Computed values

- (11-20) CuPt-ordered GaInAs2 surface (R3m, No. 160), d_slab = 8.3 Å: optB88-vdW electron affinity 4.15 eV
- ε-InSe, sheet, 3-layer-thick film: HSE06@PBE electron affinity 4.49 eV; vs expt.: InSe (layered, R3m): electron affinity = 4.45 eV (few layers)
- Rb2Cs2Se3S3 (Cm), (010) surface, 11.9 Å film: DFT (PBE) electron affinity 3.35 eV
- WSSe (P-3m1, No. 164), sheet, 1 monolayer: r2SCAN meta-GGA (remark: doubtful) electron affinity 4.16 eV
- vanadium platinum silicide (VPtSi), (110) film, thickness ≈ 8 Å, indices referred to the ordered cell, Pb substituted for the outermost Si: DFT (PBE) electron affinity 4.37 eV
- α-cristobalite SiO2 (P41212), (001) surface, 10.3 Å film: HSE06@PBE electron affinity 3.57 eV; vs expt.: SiO2 (amorphous): electron affinity = 0.9 eV (300 K, approximate)
- Ge4Te3S, sheet: PBE0@PBE electron affinity 2.91 eV
- BiSc3Se2Te3S, sheet: DFT (PBE) (remark: doubtful) electron affinity 5.00 eV
- zirconium oxide (ZrO2) (Pnma, No. 62), (001) surface, d_slab = 4.8 Å: r2SCAN meta-GGA electron affinity 2.29 eV; vs expt.: ZrO2 (phase not stated): electron affinity = 2.07 eV
- ZrPI (P3m1), sheet, 1 layer: PBE+D3(BJ) (remark: doubtful) electron affinity 4.78 eV
- magnesium cadmium selenide (MgCdSe2) (I-42d, No. 122), (110) surface, d_slab = 10.6 Å: PBE+D3(BJ) electron affinity 3.85 eV
- (10-11) beta-quartz-type BeF2 surface, d_slab = 13.3 Å: DFT (PBEsol) electron affinity 2.76 eV
- GaS (R-3m), sheet, 2 layers: PBEsol+D3 electron affinity 3.80 eV
- Na-Mg-Sn compound Na2MgSn (P6_3/mmc, No. 194), (10-10) surface, d_slab = 4.3 Å: DFT (PBE) electron affinity 2.07 eV
- NbPO5 (P4/nmm), (100) surface, 16.1 Å film: DFT (PBEsol) electron affinity 5.27 eV
- magnesium oxide (MgO), (001) surface, d_slab = 4.2 Å: PBE+D3 electron affinity 1.48 eV; vs expt.: MgO (Fm-3m): electron affinity = 1 eV
- magnesium zinc sulfide (MgZnS2) (R3m, No. 160), (11-20) surface, d_slab = 3.9 Å: DFT (PBEsol) electron affinity 3.25 eV
- (11-20) 4H-ZnS surface (P6_3mc, No. 186), d_slab = 3.8 Å: PBE0 electron affinity 2.38 eV; vs expt.: ZnS (cubic, F-43m): electron affinity = 3.9 eV (298 K)
- lead tin oxide (PbSnO2) (P4/nmm, No. 129), sheet, 2-layer-thick film: PBE+D3(BJ) electron affinity 2.16 eV
- (110) thortveitite-type In2Ge2O7 surface, d_slab = 5.3 Å: DFT-LDA electron affinity 6.24 eV
- (100) Mg2Cd2HgTeSe4 surface (C2, No. 5), d_slab = 9.7 Å: HSE06@PBE electron affinity 4.47 eV
- Cd2HgS2Se (P3m1), (11-20) surface, 4.3 Å film: HSE06@PBE electron affinity 3.88 eV
- VOCl (Pmmn), sheet, 2 layers: r2SCAN meta-GGA electron affinity 5.47 eV
- titanium oxide (TiO2) (Pnma, No. 62), (001) surface, d_slab = 18.0 Å: r2SCAN meta-GGA electron affinity 3.81 eV; vs expt.: TiO2 (phase not stated): electron affinity = 4.1 eV
- Mg2BeCd2Te5 (R3m), (11-20) surface, 6.8 Å film: DFT (PBE) electron affinity 3.62 eV
- (11-20) Al2PSb surface (P3m1, No. 156), d_slab = 8.2 Å: LAK electron affinity 3.63 eV
- Ga2Al3Sb4As (R3m), (11-20) surface, 6.5 Å film: DFT (PBE) electron affinity 4.71 eV
- (11-20) In2AsSb surface (P3m1, No. 156), d_slab = 9.0 Å: r2SCAN meta-GGA electron affinity 3.97 eV
- (110) BC8 Ge surface, H-terminated 5.0 Å slab: PW91 electron affinity 3.49 eV
- tetradymite (Bi2Te2S) (R-3m), sheet, 1 layer: PBE+D3(BJ) electron affinity 4.37 eV
- strontium calcium titanium oxide (SrCaTi2O6) (I-42m, No. 121), (100) surface, d_slab = 10.8 Å: DFT (PBE) electron affinity 3.60 eV
- bismuth indium selenide (BiInSe3) (P2_1/m, No. 11), sheet, 1 monolayer: PBE0@PBE electron affinity 4.64 eV